compound; symmetry; system; experiment; method; remark; result
SrMnNiGe2; F222, #22; F222 order; -; r2SCAN+rVV10; -; net magnetic moment 0.74 μB/atom
VNO5; P4/nmm; -; -; rev-vdW-DF2; -; "hole mass (harmonic mean over directions) 2.011 m_e; median energy of the optical transitions 4.682 eV"
TiPdAu6; C2/m; +1% uniaxial strain along [100]; -; r²SCAN; -; "longest distance from Ti to its first shell of neighbours 2.898 Å; mean transverse strain -0.426 %"
Hf2SnSSe5; P3m1, #156; -1% biaxial strain in the (0001) plane; -; r2SCAN+D3(BJ); -; volume 24.7 Å³/atom
HfZr2PtAu2Al3; Amm2, #38; -1.5% biaxial strain in the (001) plane; -; r²SCAN; -; volume 17.8 Å³/atom
Cs3RbI4; Im-3m, #229; -; -; GGA-PBEsol; -; "elastic constant C44 6.93 GPa; Poisson's ratio (Hill average) 0.247; longitudinal speed of sound in a polycrystal 2.267 km/s; transverse speed of sound in a polycrystal 1.314 km/s; elastic Debye temperature 122.1 K"
UPdAs2; P4/nmm; -; -; HSE; doubtful: it includes the strain energy of another functional's geometry; formation energy -1.00 eV/atom
LaY5Sc2O12; P1, #1; at 3 GPa; -; GGA-PBEsol; -; median energy of the optical transitions 8.549 eV
NbAu2Zn; Fm-3m; on the lattice of NbRh2Zn; -; HSE; -; calculated band gap 0.00 eV
Cd2SiO4; I4/mmm, #139; on the lattice of Ca2SiO4; -; GGA-PBEsol; -; "mean distance to the nearest neighbour 1.920 Å; mean distance from the Cd site to its 9 nearest neighbours 2.483 Å"
Cd4Pb3S6Se; R3m, #160; -; -; GGA-PBEsol; -; volume 28.8 Å³/atom
Cs3RbNa2BiAs; P3m1, #156; -; -; HSE12s; -; calculated smallest direct gap 0.527 eV
In3SnBi; P21/m, #11; -; -; r²SCAN; -; volume 28.8 Å³/atom
Cd2GeO4; I4/mmm, #139; -; -; LAK; -; median energy of the optical transitions 8.879 eV
Mn4FePtNi4; P4mm, #99; +0.8% biaxial strain in the (001) plane; -; PET-OMat-S (machine-learned potential); doubtful: it relaxed to a cell whose proportions differ from the given one's by over 8%; "energy relative to the unstrained cell 0.054 meV/atom; mean in-plane stress, positive in tension 0.112 GPa"
C2N4O4S3; C2/c, #15; -1% biaxial strain in the (001) plane; unstrained C2N4O4S3 (C2/c): volume 15.61 Å³/atom (293 K, diffraction); HSE06+D3; -; volume 15.5 Å³/atom